When Ni3AgIn4 (Im-3m) (+2.25% shear strain between [001] and [110]) is calculated with DFT (r2SCAN), the electronic density of states near the Fermi level (within about 0.2 eV) is 0.361 states/eV per atom, the elastic strain energy is 1.182 meV per atom and the shear stress σ_s is 1.136 GPa.

We ran DFT (r2SCAN) on ScTiMn2Cu8Ga4 (I4/mmm) and found that its net magnetization is 0.5 μB/atom.

When Hf4B2GeZn (P-6m2) is calculated with hybrid DFT (HSE06), the formation energy is -0.5 eV per atom.

We ran MACE-MPA-0 (machine-learned potential) on Ca2Al2O5 (Immm) (remark: without LO-TO splitting) and found that its highest Γ-point phonon frequency is 1045 1/cm.

We ran DFT (LDA) on IrCo4Al5 (P4/mmm) and found that its formation energy is -0.7 eV per atom.

When TaCo4Cu (F-43m) is calculated with PET-OMat-S (machine-learned potential), the bulk modulus is 191 GPa.

Measurements on C13H11Br2N2Sb (Cm) find a = 7.781, b = 16.546, c = 5.573 Å (single crystal, 120 K, single-crystal X-ray diffraction, on the paper's own axes). When C13H11Br2N2Sb (Cm) (at 4 GPa) is calculated with DFT (r2SCAN), the lattice parameter along the a axis is 7.188 Å, the c-axis lattice parameter is 5.136 Å, the theoretical density is 2.661 g cm⁻³, the mean nearest-neighbor separation is 1.274 Å, the minimum first-shell coordination distance d_min of N is 1.329 Å and the maximum distance from N to its first-shell neighbors is 1.349 Å.

In experiments on unstrained Cu2NiSn (Fm-3m), the volume is 13.26 Å³/atom (diffraction). We ran r2SCAN+rVV10 on Cu2NiSn (P4/mmm) (-1.5% uniaxial strain along [110]) and found that its mean atomic volume is 13 Å3/atom.

When WFe2AuN (P4/mmm) (on the lattice of CrFe2AuN) is calculated with PBEsol+DMFT, the highest long-lived on-site d-electron moment in the paramagnetic (PM) phase is 1.130 Bohr magnetons, the largest instantaneous d-shell moment m_inst is 2.055 Bohr magnetons and the quasi-particle mass in units of the bare band mass is 2.512.

We ran G0W0+BSE on C6HI2N3O6 (C2) (at 1.5 GPa) and found that its exciton binding energy (lowest direct state) is 2.005 eV and its lowest bright exciton energy is 3.297 eV.

Experiment gives unstrained PdSn (B31, Pnma) a band gap of 0 eV (a metal, no gap). We ran DFT-PBEsol on PdSn (Pnma) (+0.75% uniaxial strain along [100]) and found that its calculated band gap E_g is 0.0 eV.

When Cr6PdGa (Pm-3) is calculated with PET-OMat-S (machine-learned potential) (remark: without LO-TO splitting), the highest Γ-point phonon frequency is 302 1/cm.

When CeNiSi (I4_1md) is calculated with OFR2, the electronic density of states near the Fermi level (within about 0.2 eV) is 1.425 states/eV per atom.

We ran PET-MAD-S 1.6+D3(BJ) (machine-learned potential) on Rb2CsRhF6 (Fm-3m) and found that its mean atomic volume is 21 Å3/atom.

When MgCd2SnO4 (Imm2) (at 20 GPa) is calculated with DFT (r2SCAN), the maximum distance from Mg to its first-shell neighbors is 1.981 Å and the relative volume change is -29.68 %.

We ran r2SCANh on MgCd3SSe3 (P3m1) (-4.5% biaxial strain in the (0001) plane) and found that its calculated minimum vertical band gap is 1.900 eV.